Experiment gives CrP (Pnma) a volume of 12.47 Å³/atom (diffraction). At the r2SCAN meta-GGA level, MnP-type CrP in Pnma shows a volume of 12.0 Å³ per atom.

At the DFT (PBEsol) level, the point defect As_{Sn} in rock salt SnSb (substituted fraction x = 1/16) shows a substitution energy of 0.34 eV.

According to MACE-MPA-0 (machine-learned potential), PtNi6 in C2/m has a bulk modulus of 217 GPa.

According to DFT (PBEsol), a neutral O vacancy (3-fold site) in HfSnSi2O8 in I-4m2 (36-atom cell, from the pure elements) has a formation energy of 5.21 eV.

According to revPBE, NiAs-type PdSb(11-20) surface (6.1 Å thin film) (remark: doubtful) has a density of states within about 0.2 eV of the Fermi level of 0.658 states/eV per atom.

According to DFT (PBEsol), a freestanding sheet of Sb3InGa2Se6Te3 has a mean distance to the nearest neighbour of 2.759 Å, a height between the outermost atoms of 6.612 Å, a lattice constant a of 6.854 Å, a mean distance from Ga to its 6 nearest neighbours of 2.687 Å and a mean distance from In to its 6 nearest neighbours of 2.800 Å.

According to r2SCAN meta-GGA, TiSnO4 in P2_1/c (remark: doubtful: it includes the strain energy of another functional's geometry) has a formation energy of -2.47 eV per atom.

According to WC, the point defect W_{Mo} in bcc Mo (substituted fraction x = 1/32) has a density of states within about 0.4 eV of the Fermi level of 0.668 states/eV per atom.

According to DFT (PBE), C40 NbGe2 has a volume of 16.4 Å³ per atom.

According to DFT (PBEsol), Ge3N4 in I-43d has a volume of 11.3 Å³ per atom.

According to r2SCAN meta-GGA, In3Ga2P2As3 in R3m (remark: doubtful: the gap is so narrow that the bands may be inverted) has a mean electron effective mass of 0.04 electron masses.

According to r²SCAN+D3(BJ), a freestanding sheet of GaS in R-3m (3 layers thick) has an electron affinity of 3.70 eV.

At the r2SCAN meta-GGA level, Mg4SnSi3N8 in P3m1 shows a mean electron effective mass of 0.26 electron masses.

According to GFN1-xTB (tight binding), ZrWS2Se2 in P3m1 (remark: doubtful: it relaxed to a cell whose proportions differ from the given one's by over 8%) has a density of states within about 0.4 eV of the Fermi level of 0.304 states/eV per atom.

At the HSEsol level, Si7Ge2C2Sn3 in Cm (remark: doubtful: the step to a band edge, which was taken from another method's bands, may not hold here) shows a calculated band gap of 0.00 eV.

According to DFT (PBEsol), the (100) surface of CeFeSi in P4/nmm (4.0 Å film) has a mean distance to the nearest neighbour of 2.175 Å, a distance between the film's outermost nuclei of 2.209 Å and a shortest distance between two atoms of 2.131 Å.